DFT results

Q: What does SCAN+rVV10 give for CoPtPdCu (F-43m)?
A: The magnetization M is 0.64 Bohr magnetons per atom.

Task: estimate the r²SCAN result for Ta2MnCuPt12 (I4/mmm) (-1% (001) biaxial strain).
Answer: magnetization M 0.30 Bohr magnetons per atom

Task: estimate the PBEsol result for MnTiCl6 (R-3) (+1.12% [11-20]/[0001] shear strain).
Answer: magnetization M 0.62 Bohr magnetons per atom

Task: estimate the LDA result for IrCo3 (Pm-3m).
Answer: magnetization M 0.69 Bohr magnetons per atom

Task: estimate the PBEsol result for PuGe2 (C2/c) (ε_[001] = +2.25%, uniaxial).
Answer: magnetization M 0.00 Bohr magnetons per atom

Task: estimate the r²SCAN result for cubic perovskite TlNiF3 (Pm-3m) (-2% (110) biaxial strain).
Answer: magnetization M 0.00 Bohr magnetons per atom
Experimentally, unstrained TlNiF3 (6H, P63/mmc) has a saturation moment per atom of 0.084 μB (77 K).

Task: estimate the optB86b-vdW result for Ta2Mn3Al (P4/mmm).
Answer: magnetization M 0.27 Bohr magnetons per atom

Q: What does rev-vdW-DF2+SOC give for Cr3MnSe8 (R-3m)?
A: The magnetization M is 0.80 Bohr magnetons per atom.

Q: What does MS0 give for UFe2In (Fm-3m) (remark: doubtful)?
A: The magnetization M is 0.19 Bohr magnetons per atom.

Task: estimate the PBEsol result for TiTaMoCo (Imm2).
Answer: magnetization M 0.09 Bohr magnetons per atom

Task: estimate the mBEEF result for DyCuOSe (P4/nmm) (-1.5% (100) biaxial strain).
Answer: magnetization M 1.24 Bohr magnetons per atom

Task: estimate the LDA result for IrCoAl2 (P4/mmm) (+3% biaxial strain in the (001) plane).
Answer: magnetization M 0.00 Bohr magnetons per atom

Q: What does HSE06 give for SrCoCuZn (R3m)?
A: The magnetization M is 0.45 Bohr magnetons per atom.

Task: estimate the PBEsol+SOC result for vanadium dioxide(R) (ε_[110] = +2.4%, uniaxial).
Answer: magnetization M 0.33 Bohr magnetons per atom

Task: estimate the WC result for U2Ir2Ga (P4/mbm).
Answer: magnetization M 0.20 Bohr magnetons per atom

Q: What does LDA give for UAsTe (I4/mmm)?
A: The magnetization M is 0.56 Bohr magnetons per atom.
When it is measured, the saturation moment per atom is 0.43 μB (magnetization).